| compound | space group | case | observed | theory | remark | result |
|---|---|---|---|---|---|---|
| SrPt2ZnCd | I-4m2, tetragonal | - | - | PET-OMAD-S (machine-learned potential) | - | average volume per atom 20.7 Å3/atom |
| ordered Cs0.5K1.5AuAs | Pm, monoclinic | - | - | r²SCAN | - | a-axis length 6.234 Å; unit-cell parameter b 6.420 Å; cell parameter along the c axis 6.630 Å; density 5.202 g cm⁻³; mean nearest-neighbour (NN) spacing 2.983 Å; β (conventional cell) 107.2 ° |
| Li7TaO6 | R3, rhombohedral | +2.4% [0001] uniaxial strain, lateral dimensions fixed | - | r²SCAN | - | E_strain 3.053 meV/atom; uniaxial normal stress (compression negative) 4.345 GPa |
| Ti2SSe3 | Pm | +3% uniaxial strain along [100], other dimensions held | - | HSE06+D3(BJ) | - | calculated E_gap 0.00 eV |
| SrAuSb | F-43m, cubic | - | SrAuSb (P63/mmc): volume 27.40 Å³/atom (diffraction) | HSE | - | average volume per atom 28.7 Å3/atom |
| RhZnCu4 | F-43m | - | - | HISS | - | average volume per atom 12.7 Å3/atom |
| PbCdSnS3 | P3m1, trigonal | +0.75% isotropic strain within the (0001) plane | - | HISS | - | average volume per atom 23.7 Å3/atom |
| K3InBr4 | I4/mmm, tetragonal | +3.6% isotropic strain within the (001) plane | - | GGA-PBEsol | without LO-TO splitting | highest Γ-point phonon frequency 128 cm^-1 |
| Pd2Cu3In | P-62m | - | - | PET-MAD-S 1.6 (machine-learned potential) | - | formation enthalpy -0.19 eV per atom |
| LiNbO3-type MgTiO3 | R3c | - | - | rSCAN | doubtful | CBM effective mass 1.85 m₀ |
| Zr3Sc3Ru2Rh4 | I4/mmm, tetragonal | - | - | MACE-MPA-0 (machine-learned potential) | - | lowest Γ-point phonon frequency excluding acoustic modes (imaginary reported as negative) 81.36 cm^-1 |
| Y3ScC2Te2 | P3m1, trigonal | - | - | GGA-PBEsol | - | average volume per atom 20.6 Å3/atom |